Calculated properties

rock-salt europium(II) telluride; r²SCAN+rVV10; E<sub>coh</sub>: 4.42 eV atom⁻¹
Tl<sub>2</sub>Hg<sub>3</sub>S<sub>4</sub> (C2/c); r²SCAN+rVV10; E<sub>coh</sub>: 2.45 eV atom⁻¹
scheelite hafnium germanate; r2SCAN; E<sub>coh</sub>: 6.42 eV atom⁻¹
magnesia (Fm-3m), on the r2SCAN structure; AFQMC; E<sub>coh</sub>: 5.18 eV atom⁻¹; vs measured: cohesive energy 5.165 eV per atom (rocksalt (B1))
zinc-blende indium(III) antimonide, on the r2SCAN+rVV10 structure; AFQMC; E<sub>coh</sub>: 2.91 eV atom⁻¹; vs measured: cohesive energy 542 kJ/mol (heats of formation)
Ni3S4 (Fd-3m); r²SCAN+rVV10; E<sub>coh</sub>: 4.37 eV atom⁻¹
α-WB (I41/amd); r²SCAN+rVV10; E<sub>coh</sub>: 7.74 eV atom⁻¹; vs measured: cohesive energy 7.73 eV per atom (tetragonal, atomization energy from thermochemical data at 298 K)
vacancy-ordered double perovskite rubidium hexabromotellurate; r2SCAN; E<sub>coh</sub>: 2.49 eV atom⁻¹
trigonal Te (P3121); r²SCAN+rVV10; E<sub>coh</sub>: 2.51 eV atom⁻¹; vs measured: cohesive energy 197 kJ/mol (atomisation energy)
niningerite (magnesium sulphide), on the r2SCAN structure; diffusion Monte Carlo; E<sub>coh</sub>: 3.93 eV atom⁻¹; vs measured: cohesive energy 185 kcal/mol, or 4.01 eV per atom (six-coordinate structure)
rock-salt lithium chloride (Fm-3m); r2SCAN; E<sub>coh</sub>: 3.51 eV atom⁻¹; vs measured: cohesive energy 3.59 eV per atom (with the zero-point energy taken out)
pyrite-type RhSe2 (Pa-3); r2SCAN; E<sub>coh</sub>: 3.95 eV atom⁻¹
gamma-nickel(II) orthosilicate; r²SCAN+rVV10; E<sub>coh</sub>: 5.73 eV atom⁻¹
calcite-type zinc carbonate, on the r2SCAN structure; AFQMC; E<sub>coh</sub>: 5.04 eV atom⁻¹
Sr-åkermanite (Sr2MgSi2O7) (P-421m); r2SCAN; E<sub>coh</sub>: 6.11 eV atom⁻¹
C15 Laves phase CeIr<sub>2</sub>; r²SCAN+rVV10; E<sub>coh</sub>: 7.31 eV atom⁻¹